Computed values

compound  space group  case  functional  remark  cell volume per atom [A^3/atom]  observed
CdAu₃  P6₃/mmc  -  PET-MAD-S 1.6 (machine-learned potential)  -  18  CdAu3 (P4/mmm): volume 17.46 Å³/atom (diffraction)
AlIn₆P₄As₃  R3m  -  PET-OMat-S (machine-learned potential)  -  27  -
ZrTaSi₂  R-3m  -  MACE-MPA-0 (machine-learned potential)  -  18  -
HgCdMgSe₃  P3m1  -  PBEsol  -  28  -
Ga2AlAs3  Imm2  +1.6% biaxial strain in the (001) plane  PBEsol  -  23  -
Co₈MoNbTa₂  P3m1  -  PET-OMat-S (machine-learned potential)  -  12  -
ZrHfBa₂O₆  P4/mmm  -  AM05  -  15  -
TaSi₃C₂Ge₂  P3m1  -  rev-vdW-DF2  -  15  -
cubic perovskite BaMoO3  Pm-3m  -  PBEsol  -  13  -
AlBN₂  P-6m2  at 1 GPa  MACE-MPA-0+D3(BJ) (machine-learned potential)  -  11  -
rock-salt AgCl  Fm-3m  -0.5% biaxial strain in the (001) plane  LDA  -  19  unstrained AgCl (Fm-3m): volume 21.33 Å³/atom (diffraction)
AlZnInO₄  R3m  -  PBEsol  -  12  -
NbW  R-3m  -  PET-OMat-S (machine-learned potential)  -  18  -
3R-tungsten(IV) sulfide  -  -  GFN1-xTB (tight binding)  -  17  volume 17.74 Å³/atom (diffraction)
carborundum  P-3m1  -  GFN1-xTB (tight binding)  doubtful: it relaxed to a cell whose proportions differ from the given one's by over 8%  12  SiC (24-layer polytype, R3m): volume 10.37 Å³/atom (diffraction)
rubidium tantalate  R3m  -  PBE  -  14  RbTaO3 (C2/m): volume 16.53 Å³/atom (diffraction)
GeSiCSn  Pmn2₁  -  PBEsol  -  17  -
Cd₆SnSeTe₆  Cm  -  PBE  -  29  -
AlGa₂ScN₄  Pm  -1% uniaxial strain along [010]  PBE  -  12  -
Nb₂CN  Fd-3m  -  PET-OMat-S (machine-learned potential)  -  11  -
Pd4SiGe3  R3  -  PBE  -  16  -
lithium tellurite  C2/c  -2.4% biaxial strain in the (001) plane  PBE+D3(BJ)  -  13  unstrained Li2TeO3 (C2/m): volume 27.53 Å³/atom (diffraction)
SnCu₆Ge  Pmm2  -  PET-OMAD-S (machine-learned potential)  -  13  -
lanthanum yttriate  P2₁/m  -  MACE-MPA-0 (machine-learned potential)  -  15  -
Ga₄SbAs₃  P-43m  -  LDA  -  24  -
CoFe₃B₂  Fmm2  -1.6% biaxial strain in the (010) plane  LDA  -  8  -
Nb₃TaN₄  P3m1  at 6 GPa  PET-OMAD-S (machine-learned potential)  -  10  -
potassium tetrathioantimonate  I-43m  -  LAK  -  29  K3SbS4 (Cmc21): volume 29.12 Å³/atom (diffraction)
ZnCdSSe  R3m  -  Stillinger-Weber (force field)  -  24  -
CoBaF₄  Cmc2₁  -  MACE-MPA-0 (machine-learned potential)  -  16  volume 15.11 Å³/atom (296 K, diffraction)
SnTi₂Ca₃O₉  Cm  -  MACE-MPA-0 (machine-learned potential)  -  13  -
Fe₁₀V₂Tb  Immm  -  PBE  -  13  -